TbFeO3 (Pnma): theory against experiment

Volume. In the lab it is 11.39 Å³/atom (diffraction). Calculations give 11.04 Å³/atom with DFT (PBEsol), 11.52 Å³/atom with DFT (PBE), 11.06 Å³/atom with HSE06+D3, 11.28 Å³/atom with HSE06 hybrid DFT, 11.2 Å³/atom with r2SCAN+D4, 11 Å³/atom with HSEsol, 11.27 Å³/atom with r2SCAN meta-GGA, 9.87 Å³/atom with DFT-LDA, 11.22 Å³/atom with r2SCANh, 11.17 Å³/atom with r2SCAN+rVV10, 11.92 Å³/atom with BLYP, 11.28 Å³/atom with PBE0, 11.18 Å³/atom with r2SCAN+D3 and 11.77 Å³/atom with revPBE.

Néel temperature. Measurements give 652 K and 650 K (Fe sublattice ordering). Calculations give 615 K with r2SCAN linear response, Monte Carlo and 494 K with HSE06 fit to orders, Monte Carlo, by the fit to orders in HSE06.

Formation energy. In the lab it is -1384 kJ/mol, or -2.869 eV/atom (formation enthalpy, compiled experimental thermochemistry) and -1372 kJ/mol, or -2.845 eV/atom (formation enthalpy, 298.15 K, solid-state electrochemical cells and DSC). Calculations give -2.49 eV/atom with DFT (PBEsol), -2.914 eV/atom with r2SCANh, -2.415 eV/atom with DFT (PBE), -2.845 eV/atom with HSEsol, -2.781 eV/atom with PBE+U, -2.909 eV/atom with r2SCAN+U+rVV10, -3.046 eV/atom with r2SCAN0, -2.786 eV/atom with PBE0, -2.844 eV/atom with B3LYP, -2.888 eV/atom with r2SCAN+U, -2.262 eV/atom with RPBE, -2.742 eV/atom with DFT-LDA, -2.837 eV/atom with r2SCAN meta-GGA and -2.76 eV/atom with HSE06 hybrid DFT.

Static dielectric constant. In the lab it is 21.7 (orthorhombic perovskite, single crystal, along c, 300 K, infrared reflectivity fit), 20.5 (orthorhombic perovskite, single crystal, along a, 300 K, infrared reflectivity fit) and 22.6 (orthorhombic perovskite, single crystal, along b, 300 K, infrared reflectivity fit). Calculations give 31.1 with B3LYP, 49.7 with PBE+D3, 25.6 with PBE0, 56 with DFT (PBEsol), 28.2 with r2SCAN, with HSE06's ε∞, 55.1 with RPBE, 46.1 with revPBE+D3, 23.5 with HSE06+D3, 26.9 with r2SCAN+rVV10, with HSE06's ε∞, 25.6 with HSE06 hybrid DFT, 53.2 with DFT (PBE), 27.7 with r2SCAN+D4, with HSE06's ε∞, 54.1 with revPBE and 23.5 with r2SCAN+U, with HSE06's ε∞.

Curie-Weiss temperature. Measurements give -138.6 K (Curie-Weiss fit, magnetic susceptibility). Calculations give -780 K with r2SCAN linear response.

Density. Measurements give 7.657 g/cm³ (single crystal, X-ray density, X-ray diffraction) and 7.66 g/cm³ (orthorhombic perovskite). Calculations give 7.73 g/cm³ with HSE06 hybrid DFT, 7.74 g/cm³ with r2SCAN meta-GGA, 7.76 g/cm³ with r2SCAN+U+rVV10 and 7.69 g/cm³ with r2SCAN+U.

Bulk modulus. In the lab it is 181 GPa (orthorhombic perovskite, powder, synchrotron XRD in diamond anvil cell). Calculations give 196 GPa with r2SCAN+U, 201 GPa with r2SCAN+U+rVV10 and 195 GPa with r2SCAN meta-GGA.

Electronic dielectric constant. Experiment gives 4.79 (orthorhombic perovskite, single crystal, along b, 300 K, infrared reflectivity fit), 4.82 (orthorhombic perovskite, single crystal, along a, 300 K, infrared reflectivity fit) and 4.81 (orthorhombic perovskite, single crystal, along c, 300 K, infrared reflectivity fit). Calculations give 5 with HSE06 hybrid DFT, 14.8 with DFT (PBEsol), 4.77 with r2SCAN+U shifted to the HSE06 gap, 10.2 with revPBE, 5.01 with HSE06+D3, 11.4 with DFT (PBE), 6.31 with PBE+U, 9.85 with RPBE, 4.97 with PBE0, 11 with revPBE+D3, 5.32 with B3LYP, 11.7 with BLYP, 12.1 with PBE+D3 and 6.45 with PBEsol+U.